antifluorite Mg2Ge by GGA-PBE → Hill-averaged shear modulus GH 41.90 GPa, modulus of elasticity (Hill average) 98.28 GPa, second-order elastic constant C11 107.0 GPa, second-order elastic constant C12 21.54 GPa, second-order elastic constant C44 41.36 GPa [lab value: shear modulus = 46.8 GPa (Voigt average from measured stiffnesses), C11 = 117.9 GPa (sound velocities), C12 = 23 GPa (single crystal, 298 K, adiabatic), C44 = 47 GPa (single crystal, 298 K, adiabatic)]
Ca4HfO6 in R-3c by SevenNet-0 (machine-learned potential) → Hill-averaged shear modulus GH 37.44 GPa, modulus of elasticity (Hill average) 98.11 GPa, second-order elastic constant C11 119.2 GPa, second-order elastic constant C12 68.21 GPa, second-order elastic constant C13 47.39 GPa, second-order elastic constant C33 227.5 GPa
bcc Fe in Im-3m by MACE-MPA-0 (machine-learned potential) → Hill-averaged shear modulus GH 98.89 GPa, modulus of elasticity (Hill average) 255.5 GPa, second-order elastic constant C11 292.3 GPa, second-order elastic constant C12 160.6 GPa, second-order elastic constant C44 129.8 GPa, νH 0.292 [lab value: shear modulus = 82 GPa (α bcc), Young's modulus = 197 GPa (refined iron), C11 = 228 GPa (single crystal, 298 K, adiabatic), C12 = 146.5 GPa (α, single crystal, 293 K, ultrasonic), C44 = 116 GPa (bcc, 250 K), Poisson's ratio = 0.29 (α, 298 K)]
beta-HgS in F-43m by LDA → Hill-averaged shear modulus GH 15.89 GPa, modulus of elasticity (Hill average) 44.06 GPa, second-order elastic constant C11 75.93 GPa, second-order elastic constant C12 59.49 GPa, second-order elastic constant C44 24.64 GPa, νH 0.387 [lab value: C11 = 81.3 GPa (β, 300 K), C12 = 62.2 GPa (cubic), C44 = 26.4 GPa (cubic)]
F6 Na1 Rb1 Ti1 in F-43m by GGA-PBE → Hill-averaged shear modulus GH 15.48 GPa, modulus of elasticity (Hill average) 39.67 GPa, second-order elastic constant C11 53.87 GPa, second-order elastic constant C12 18.51 GPa, second-order elastic constant C44 14.16 GPa
Ba3HfZr2O9 in Cmmm by SevenNet-0 (machine-learned potential) → Hill-averaged shear modulus GH 90.68 GPa, modulus of elasticity (Hill average) 227.7 GPa
ordered Hg0.5Zn0.5S0.5Te0.5 in R3m by MACE-MPA-0 (machine-learned potential) → Hill-averaged shear modulus GH 12.05 GPa, modulus of elasticity (Hill average) 32.64 GPa, second-order elastic constant C11 50.33 GPa, second-order elastic constant C12 26.45 GPa, second-order elastic constant C13 27.40 GPa, second-order elastic constant C33 81.34 GPa
LiLaBi2O7 in I-4m2 by MACE-MPA-0 (machine-learned potential) → Hill-averaged shear modulus GH 28.84 GPa, modulus of elasticity (Hill average) 73.13 GPa, second-order elastic constant C11 156.8 GPa, second-order elastic constant C12 12.75 GPa, second-order elastic constant C13 27.96 GPa, second-order elastic constant C33 59.49 GPa